Simulation summary

| crystal | space group | system | functional | remark | E_vac − EF [eV] | measured |
|---|---|---|---|---|---|---|
| HfPtS2Te2 | Pm, #6 | 2D form, layer count 2 | LDA | doubtful | 5.59 | - |
| MnAu2 | I4/mmm | (001) surface, 17.4 Å film | r2SCAN | - | 4.73 | - |
| MoN | I4/mmm, #139 | (1 1 0) face, thickness t = 6.0 Å | PBE | - | 3.76 | MoN (phase not stated): work function = 5.33 eV (capacitor top electrode material) |
| Rh3Te4 | C2/m, #12 | (0 0 1) face, thickness t = 17.8 Å | PBEsol | - | 4.76 | - |
| FeSi-type RhGe | - | (0 0 1) face, thickness t = 9.7 Å | PBEsol | - | 4.59 | - |
| Ni3Ga4 | C2/m, #12 | (0 0 1) face, thickness t = 9.3 Å | vdW-DF-C09 | - | 4.31 | - |
| NiCo2SiGe | P3m1, #156 | (11-20) face, thickness t = 5.7 Å | PBEsol | - | 4.92 | - |
| Pd | - | (111) slab, approximately 11 Å thick | MS2 | - | 5.23 | - |
| AuGaAl | - | (110) slab, about 11 Å thick, with magnesium in place of the outermost aluminum | r²SCAN+rVV10 | - | 4.31 | - |
| Bi2S3 | - | Br substitutional on S (3-fold site) in a sheet, 1 of 18 replaced | LDA | doubtful | 4.51 | - |
| CuAl7 | R-3m, #166 | (11-20) face, thickness t = 4.3 Å | LDA | - | 4.18 | - |
| TiSi | Cmmm, #65 | (1 0 0) face, thickness t = 9.0 Å | PBEsol | - | 3.92 | - |
| MnRuP2 | Pmn21, #31 | (1 0 0) face, thickness t = 8.9 Å | PBE | doubtful | 4.63 | - |
| alpha-Ta2C | P-3m1, #164 | (10-10) face, thickness t = 13.4 Å | rev-vdW-DF2 | - | 3.92 | - |
| L11 CuNi | - | (11-20) face, thickness t = 5.0 Å | PBEsol | - | 4.65 | - |
| rhombohedral Bi | R-3m, #166 | (11-20) face, thickness t = 13.7 Å | PBEsol | - | 3.92 | Bi (R-3m): work function = 4.35 eV (polycrystal) |
| TaWMoS6 | Cm, #8 | 2D form, 1-layer | r²SCAN+D3(BJ) | - | 5.90 | - |
| pyrite-type PdSb2 | - | (1 1 1) face, thickness t = 11.2 Å | WC | - | 4.41 | - |
| Pt2SSeTe2 | P3m1, #156 | (11-20) face, thickness t = 5.8 Å | PBEsol | - | 5.12 | - |
| FeCo2 | - | (0001) slab, t_film ≈ 12 Å, surface ∥ parent {111}_cubic | PBE | - | 4.89 | - |
| β-Sn | I41/amd | (110) surface, 12.4 Å film | RPBE | - | 4.28 | Sn (I41/amd): work function = 4.42 eV |
| RuCo | P-3m1, #164 | (10-10) face, thickness t = 4.6 Å | PBEsol | - | 4.76 | - |
| TaTi2Se6 | - | sheet | r²SCAN+SOC | - | 5.13 | - |
| Ti2SiGe3 | P2/c | (001) surface, 4.3 Å film | PBEsol | - | 3.94 | - |